First-principles data

PBE gives Ta2CN (Pmma, orthorhombic) a DOS within ~0.4 eV of EF of 0.326 states/eV per atom and a relative energy vs. Pmmm ordering of -12.56 meV per atom.

r2SCAN predicts that NbTi3O8 (C222, orthorhombic) (remark: doubtful) has a DOS within ~0.4 eV of EF of 0.325 states/eV per atom.

PBEsol+SOC gives Rh6B2Sn5 (P-62m, hexagonal) (+1.6% uniaxial strain parallel to [11-20]) a DOS within ~0.4 eV of EF of 0.313 states/eV per atom.

PBE+D4 gives Al3B5N8 (P3m1, trigonal) a DOS within ~0.4 eV of EF of 0.178 states/eV per atom.

PBE gives Hf5ZrN6 (C2/m, monoclinic) (under biaxial strain of -3% in the (001) plane) a DOS within ~0.4 eV of EF of 0.281 states/eV per atom.

PBE gives Al3B5Sb8 (Imm2, orthorhombic) a DOS within ~0.4 eV of EF of 0.259 states/eV per atom.

PBEsol predicts that MgTi4O8 (R-3m) (+1.6% biaxial strain in the (0001) plane) has a DOS within ~0.4 eV of EF of 0.330 states/eV per atom, an E_strain of 5.347 meV per atom and a mean biaxial stress (tension positive) of 5.034 GPa.

PBE+D3(BJ) gives CuInI4 (P-3m1, trigonal) (+2.4% biaxial (0001) strain at constant perpendicular cell length) (remark: doubtful) a DOS within ~0.4 eV of EF of 0.850 states/eV per atom.

r2SCAN+D3(BJ) predicts that Pt4SSe4Te3 (Cm) (+3.6% biaxial strain in the (001) plane, other dimensions held) (remark: doubtful) has a DOS within ~0.4 eV of EF of 0.245 states/eV per atom.

PBE predicts that GeSi9C2 (P3m1) (+0.75% biaxial strain in the (0001) plane) has a DOS within ~0.4 eV of EF of 0.085 states/eV per atom, an E_strain of 1.003 meV per atom and a mean biaxial stress (tension positive) of 1.386 GPa.

r2SCAN predicts that TiNbCo4 (R-3m, rhombohedral) (sheared by +0.75% between the [1-100] and [0001] axes) has a DOS within ~0.4 eV of EF of 1.328 states/eV per atom, an E_strain of 0.239 meV per atom and a σ_shear of 0.836 GPa.

SCAN predicts that Mn9InGa2 (P-62m, hexagonal) (under biaxial strain of +2% in the (0001) plane) has a DOS within ~0.4 eV of EF of 0.991 states/eV per atom, a spin polarization ratio near the Fermi energy of 24.57 % and a largest local spin magnetic moment μ_spin of 3.196 μB.

PBEsol predicts that Sn6C5 (C2/m, monoclinic) (sheared by +6.75% between the [010] and [001] axes) has a DOS within ~0.4 eV of EF of 0.291 states/eV per atom, an E_strain of 13.89 meV per atom and a σ_shear of 4.291 GPa.

PBEsol predicts that ScTaFe4 (P63mc, hexagonal) has a DOS within ~0.4 eV of EF of 0.960 states/eV per atom, a spin polarization ratio near the Fermi energy of -5.84 % and a largest local spin magnetic moment μ_spin of 1.739 μB. In the lab, ScTaFe4 (alloy, P63/mmc) shows an ordered moment of 0.32 μB (for Fe, 1.5 K, neutron powder diffraction).

PBE+SOC gives PtMoSe3Te (P3m1) a DOS within ~0.4 eV of EF of 0.346 states/eV per atom.

PBEsol predicts that In4Ga2As3Sb3 (Amm2, orthorhombic) (sheared by +6.75% between the [100] and [010] axes) has a DOS within ~0.4 eV of EF of 0.333 states/eV per atom, an E_strain of 11.18 meV per atom and a σ_shear of 2.194 GPa.